How well do first-principles methods describe UPtGa5 (P4/mmm)?

### Lattice constant c
| source | value | notes |
|---|---|---|
| PBEsol | 6.722 Å | calculated |
| expt. | 6.813 Å | HoGa5Co type |

### Band gap
| source | value | notes |
|---|---|---|
| r2SCAN | 0.00 eV | calculated |
| HSEsol | 0.00 eV | calculated |
| LDA | 0.00 eV | calculated |
| WC | 0.00 eV | calculated |
| MS0 | 0.00 eV | calculated |
| expt. | 0 eV | a metal, no gap |

### Lattice constant a
| source | value | notes |
|---|---|---|
| PBEsol | 4.294 Å | calculated |
| expt. | 4.341 Å | HoGa5Co type |